As measured, ErAu2 (I4/mmm) has a volume of 19.94 Å³/atom (diffraction). With r²SCAN+D3, we obtain for ErAu2 in I4/mmm a volume of 19.9 Å³ per atom.

As measured, Rb2O (Fm-3m) has a volume of 25.52 Å³/atom (diffraction). With HSE, we obtain for antifluorite Rb2O in Fm-3m a volume of 25.9 Å³ per atom.

When Al0.5In0.5P (alloy, F-43m) is measured, the smallest direct gap is 2.69 eV (film, 5 K). With PBEsol-1/2, we obtain for InAlP₂ in I4̄2d, #122 (with r2SCAN cell and atomic positions) a theoretical least direct gap of 2.88 eV.

When ZnS (P63mc) is measured, a = 3.818, c = 6.26 Å (wurtzite 2H). With OFR2, we obtain for wurtzite ZnS a lattice constant a of 3.787 Å and a lattice constant c of 6.214 Å.

Calculations on K₂EuGeSe₅ in P2₁/c, #14 with vdW-DF-cx (remark: in its own antiferromagnetic order) yield a net magnetic moment of 0.00 μB per atom.

Experiment gives KBr (Fm-3m) a bulk modulus of 14.8 GPa. Calculations on NaCl-type KBr (geometry: r2SCAN-rVV10) with RPA yield a bulk modulus of 18 GPa.

Experiment gives HgTe (F-43m) a = 6.44 Å (sphalerite). With vdW-DF3-opt2, we obtain for zinc-blende HgTe a lattice constant a of 6.577 Å.

When B4C (R-3m) is measured, the shear modulus is 186.5 GPa (rhombohedral, 298 K), the Young's modulus is 441 GPa (ceramic, hot pressed) and the Poisson's ratio is 0.17 (298 K). Calculations on rhombohedral B₄C in R3̄m, #166 with r²SCAN+D4 yield an isotropic shear modulus of 190 GPa, an isotropic Young's modulus of 450 GPa, an isotropic Poisson's ratio of 0.185, an elastic constant C11 of 528 GPa, an elastic constant C12 of 116 GPa and an elastic constant C13 of 74.5 GPa.

When CoS2 (Pa-3) is measured, the volume is 14.16 Å³/atom (295 K, diffraction). With PBE0, we obtain for pyrite CoS₂ a volume of 14.8 Å³ per atom.

Calculations on Magnéli phase V5O9 in P-1 with PBE0 yield a net magnetic moment of 0.50 μB per atom.

Measurements on EuRu4Sb12 (Im-3) find a Debye temperature of 262 K (filled skutterudite, single crystal, calorimetric, fitted together with an Einstein mode). With DFT-LDA, we obtain for filled skutterudite EuRu₄Sb₁₂ a longitudinal speed of sound of 4.54 km/s, a transverse speed of sound of 2.42 km/s and a Debye temperature of 281 K.

With r²SCAN0, we obtain for CdCl2-type NiI2 in R-3m (remark: in its own antiferromagnetic order) a net magnetic moment of 0.00 μB per atom.

Calculations on (NH₄)₆Sb₄(SO₄)₃F₁₂ in P3, #143 with PBE0 (remark: it relaxed far from the starting structure) yield a volume of 10.9 Å³ per atom.

Experiment gives MnWO4 (P2/c) a bulk modulus of 131 GPa (single crystal, high-pressure single-crystal diffraction of Macavei and Schulz). With LDA, under hydrostatic pressure, we obtain for wolframite-type MnWO₄ a bulk modulus of 147 GPa.

Measurements on PbF2 (Fm-3m) find a zone-centre LO phonon of 338 cm⁻¹ (fluorite, 298 K). Calculations on beta-PbF₂ with GGA-PBEsol yield a highest phonon at Γ with LO-TO splitting of 321 cm⁻¹ and a LO phonon at Γ of 321 cm⁻¹.

Calculations on hexagonal perovskite Ba₅Ta₄O₁₅ with r²SCAN+rVV10 yield a formation energy of -3.38 eV per atom.